{"compound": "Ba3SrCa2W2O12", "space_group": "P1", "system": "electrons", "method": "r²SCAN with spin–orbit coupling", "S (300 K, doping 1e+18 cm⁻³) [μV K⁻¹]": -600, "S (300 K, doping 1e+19 cm⁻³) [μV K⁻¹]": -404, "S (300 K, doping 1e+20 cm⁻³) [μV K⁻¹]": -219, "S (300 K, doping 1e+21 cm⁻³) [μV K⁻¹]": -74}
{"compound": "Mg2P2Se6", "space_group": "R-3, No. 148", "method": "r²SCAN+rVV10", "remark": "without LO-TO splitting", "highest optical phonon frequency at Γ [1/cm]": 495}
{"compound": "B2BaLaO6", "space_group": "C2/c, No. 15", "method": "DFT-r2SCAN", "per-axis rms displacement of Ba atoms from equilibrium at 298 K [Å]": 0.118, "per-axis rms displacement of La atoms from equilibrium at 298 K [Å]": 0.104, "per-axis rms displacement of B atoms from equilibrium at 298 K [Å]": 0.101, "per-axis rms displacement of O atoms from equilibrium at 298 K [Å]": 0.126}
{"compound": "BaCaO8S2", "space_group": "P-3m1, No. 164", "system": "free holes", "method": "HSE06 with spin–orbit coupling", "S (300 K, doping 1e+18 cm⁻³) [μV K⁻¹]": 665, "S (300 K, doping 1e+19 cm⁻³) [μV K⁻¹]": 467, "S (300 K, doping 1e+20 cm⁻³) [μV K⁻¹]": 272, "S (300 K, doping 1e+21 cm⁻³) [μV K⁻¹]": 102}
{"compound": "Ti", "space_group": "P6/mmm, No. 191", "expt.": "linear thermal expansion coefficient = 8.44 10⁻⁶/K (polycrystal, in the basal plane, 300 K, X-ray diffraction), linear thermal expansion coefficient = 8.25 10⁻⁶/K (polycrystal, along c, 300 K, X-ray diffraction)", "method": "DFT-r2SCAN", "linear thermal expansion coefficient α_a at 300 K [ppm/K]": 13.4, "thermal expansion coefficient along the b axis at 300 K [ppm/K]": 13.4, "linear thermal expansion coefficient along the c axis at 300 K [ppm/K]": 3.4}
{"compound": "Sr3(BO3)2", "space_group": "R-3c", "system": "holes", "method": "HSE06 with spin–orbit coupling", "maximum PF/τ at 300 K [×10¹⁰ W/(m K² s)]": 16, "maximum PF/τ at 600 K [×10¹⁰ W/(m K² s)]": 25, "maximum PF/τ at 900 K [×10¹⁰ W/(m K² s)]": 26}
{"compound": "phenacite-type Li2O4W", "system": "temp. 600 K", "method": "DFT-r2SCAN", "cubic anharmonic force as a percentage of the harmonic force at classical thermal displacements": 22, "percent of heat-carrying phonon scattering due to four-phonon processes": 24, "coherences' conductivity κ_C as a percentage of total lattice thermal conductivity": 32}
{"compound": "HgCd2Se3", "space_group": "Cc", "method": "r²SCAN and r²SCAN+rVV10", "ion-clamped dielectric constant": 8.32, "ionic permittivity": 5.56, "real part of the refractive index": 2.88, "birefringence δ": 0.018, "sub-gap reflectivity R": 0.235, "optical polarizability [Å³ per formula unit]": 29.0}
{"compound": "BeSnAsP", "space_group": "I212121", "method": "DFT-r2SCAN", "ion-clamped dielectric constant": 10.6, "ionic permittivity": 1.89, "real part of the refractive index": 3.26, "birefringence δ": 0.117, "sub-gap reflectivity R": 0.282, "optical polarizability [Å³ per formula unit]": 15.3}
{"compound": "GeIn7O8Pt", "space_group": "F-43m, No. 216", "method": "DFT-r2SCAN", "N(E_F) including spin-orbit coupling [per eV per atom]": 0.19}
{"compound": "BaPd2S4", "space_group": "P21/m, No. 11", "method": "DFT-r2SCAN", "conduction band edge slope dE_c/dT at 300 K with fixed lattice parameters [meV/K]": -0.22, "zero-point renormalization of the conduction band minimum at fixed lattice parameters [meV]": -37, "fixed-lattice ΔE_CBM(300 K) [meV]": -84}
{"compound": "GeS2", "space_group": "I-42d", "method": "DFT-r2SCAN", "vibrational frequency with the highest IR intensity [1/cm]": 372, "highest infrared intensity among the vibrational modes [km/mol]": 551, "total IR intensity [km/mol]": 912, "max. polar LO freq. [1/cm]": 420}